{"compound": "HfPN₃", "space_group": "Amm2, no. 38", "method": "vdW-DF-cx", "remark": "without LO-TO splitting", "top optical phonon [cm⁻¹]": 1088}
{"compound": "Si2GeSn", "space_group": "R3m", "system": "+0.8% uniaxial strain along [1-100]", "method": "GFN1-xTB (tight binding)", "remark": "without LO-TO splitting", "top optical phonon [cm⁻¹]": 379}
{"compound": "zinc-blende SiGe", "system": "ε_[111] = -1%, uniaxial", "experiment": "Si0.5Ge0.5 (diamond-type random alloy, Fd-3m): highest zone-centre phonon 490 cm⁻¹ (film, 300 K, Raman scattering)", "method": "DFT (LDA)", "remark": "without LO-TO splitting", "top optical phonon [cm⁻¹]": 422}
{"compound": "Ba₂SrTi₃O₉", "space_group": "Amm2, no. 38", "method": "MACE-MPA-0 (machine-learned potential)", "remark": "without LO-TO splitting", "top optical phonon [cm⁻¹]": 791}
{"compound": "Zr3CrN4", "space_group": "Pm-3m", "method": "SevenNet-0 (machine-learned potential)", "remark": "without LO-TO splitting", "top optical phonon [cm⁻¹]": 410}
{"compound": "Sn₃C₂Ge", "space_group": "P6₃mc, no. 186", "method": "PET-OMat-S (machine-learned potential)", "remark": "without LO-TO splitting", "top optical phonon [cm⁻¹]": 531}
{"compound": "Mo₂SeS₃", "system": "atomically thin sheet, both in-plane lattice constants changed by -1.6%", "method": "GFN1-xTB (tight binding)", "remark": "without LO-TO splitting", "top optical phonon [cm⁻¹]": 404}
{"compound": "Li₂NiAs₂", "space_group": "Cmcm, no. 63", "method": "MACE-MPA-0 (machine-learned potential)", "remark": "without LO-TO splitting", "top optical phonon [cm⁻¹]": 278}
{"compound": "FePtPd₂Ni₄", "space_group": "Pmm2, no. 25", "method": "EAM (force field)", "remark": "without LO-TO splitting", "top optical phonon [cm⁻¹]": 280}
{"compound": "rock-salt strontium sulfide", "experiment": "zone-centre TO phonon 185 cm⁻¹", "method": "DFT (r2SCAN)", "remark": "without LO-TO splitting", "top optical phonon [cm⁻¹]": 185}
{"compound": "P-gold(I) bromide", "method": "MACE-MPA-0+D3(BJ) (machine-learned potential)", "remark": "without LO-TO splitting", "top optical phonon [cm⁻¹]": 243}
{"compound": "TaP", "space_group": "Fm-3m", "experiment": "TaP (I41md): highest zone-centre phonon 411 cm⁻¹ (single crystal, Raman at room temperature)", "method": "DFT (r2SCAN)", "remark": "without LO-TO splitting", "top optical phonon [cm⁻¹]": 252}
{"compound": "TaMo", "space_group": "Pm-3m, no. 221", "method": "DFT (PBEsol)", "remark": "without LO-TO splitting", "top optical phonon [cm⁻¹]": 230}
{"compound": "CdZnSe2", "space_group": "R3m", "method": "DFT (LDA)", "remark": "without LO-TO splitting", "top optical phonon [cm⁻¹]": 219}
{"compound": "ZnSiO3", "space_group": "Imm2", "system": "started as Imm2", "method": "DFT (r2SCAN)", "remark": "without LO-TO splitting", "top optical phonon [cm⁻¹]": 904}
{"compound": "ceria (CeO₂)", "system": "under biaxial strain of +1.5% in the (111) plane, other dimensions fixed", "experiment": "unstrained CeO2 (cubic fluorite, Fm-3m): highest zone-centre phonon 464 cm⁻¹ (ceramic, 300 K, Raman scattering)", "method": "DFT (PBEsol)", "remark": "without LO-TO splitting", "top optical phonon [cm⁻¹]": 415}
{"compound": "ZnHgSTe", "space_group": "R3m, no. 160", "system": "same cell size and shape as CdHgSTe", "method": "DFT (PBE)", "remark": "without LO-TO splitting", "top optical phonon [cm⁻¹]": 232}
{"compound": "Hg2Zn2S3Se", "space_group": "P3m1", "method": "DFT (PBE)", "remark": "without LO-TO splitting", "top optical phonon [cm⁻¹]": 310}
{"compound": "Co", "space_group": "Fd-3m", "method": "CHGNet 0.3.0 (machine-learned potential)", "remark": "without LO-TO splitting", "top optical phonon [cm⁻¹]": 464}
{"compound": "Sc₅In₂N₇", "space_group": "R-3m, no. 166", "method": "PET-OMat-S (machine-learned potential)", "remark": "without LO-TO splitting", "top optical phonon [cm⁻¹]": 618}
{"compound": "Pb3GeSn2", "space_group": "Cm", "method": "MACE-MPA-0 (machine-learned potential)", "remark": "without LO-TO splitting", "top optical phonon [cm⁻¹]": 178}
{"compound": "carbon (C)", "system": "atomically thin sheet, both in-plane lattice constants changed by +1.6%", "method": "SCAN", "remark": "without LO-TO splitting", "top optical phonon [cm⁻¹]": 1495}
{"compound": "TiCu2Al", "space_group": "P4/mmm", "method": "DFT (LDA)", "remark": "without LO-TO splitting", "top optical phonon [cm⁻¹]": 355}
{"compound": "ZrMoN₂", "space_group": "P-6m2, no. 187", "method": "DFT (r2SCAN)", "remark": "without LO-TO splitting", "top optical phonon [cm⁻¹]": 604}